formula, symmetry, theory, volume [Å³/atom], measured
Mn3FeB3C, #6, MACE-MPA-0 (machine-learned potential), 7.6, -
Mg2GeO4, #70, r2SCAN+D3(BJ)-ATM, 11.0, Mg2GeO4 (Fd-3m): volume 10.01 Å³/atom (diffraction)
ordered K1.5Na1.5Bi, #156, r²SCAN, 37.5, -
ordered Hf1.5Ti0.5GaSi2, #8, PET-MAD-S 1.6 (machine-learned potential), 16.4, -
chalcopyrite AgAlSe2, -, PET-MAD-S 1.6+D3(BJ) (machine-learned potential), 24.1, volume 23.83 Å³/atom (diffraction)
YPd2Sn, #225, PET-OMat-S (machine-learned potential), 19.6, volume 18.96 Å³/atom (diffraction)
ordered CuSn0.5Si0.5F6, #2, r²SCAN, 11.9, -
Co2PtAl4, #12, GGA-PBEsol, 13.4, -